Computed values

| Formula | Symmetry | System | experiment | Functional | Remark | Result |
|---|---|---|---|---|---|---|
| Ru3CoAl6 | P3m1 | [1-100] axis strained uniaxially by +1% | - | SevenNet-l3i5 (machine-learned potential) | - | volume per atom 15.2 Å³ per atom |
| ordered Sn1.5Ge0.5C | P3m1 | - | - | r2SCAN | - | density of states within about 0.2 eV of the Fermi energy 0.187 states/eV per atom |
| ordered Mg0.5Zn0.5GeO3 | R3 | - | - | PBEsol | - | volume per atom 9.6 Å³ per atom |
| Ge2SbAsTe5 | P3m1 | ε_biax = -1.5% in the (0001) plane | - | rev-vdW-DF2 | - | a 4.149 Å; c 17.16 Å; ρ_calc 6.359 g/cm^3; average nearest-neighbour interatomic distance 2.940 Å; shortest center-to-vertex distance in the As coordination polyhedron 2.851 Å; d_max from As to its first coordination shell 3.032 Å |
| NaAlSi | P4/nmm | [001] axis strained uniaxially by +1.5% | unstrained NaAlSi (P4/nmm): volume 21.03 Å³/atom (diffraction) | vdW-DF-cx | - | volume per atom 21.2 Å³ per atom |
| In2GaP3 | Imm2 | [010] axis strained uniaxially by -0.8% | - | r2SCAN | - | theoretical E_gap 1.39 eV |
| YHf2Zr | Pmm2 | - | - | r2SCAN | without LO-TO splitting | ω_max(Γ) 173 cm-1 |
| InGa2AlSb4 | R3m | +3% uniaxial strain along [0001] | - | HSE06 | - | theoretical minimum direct band gap 0.375 eV |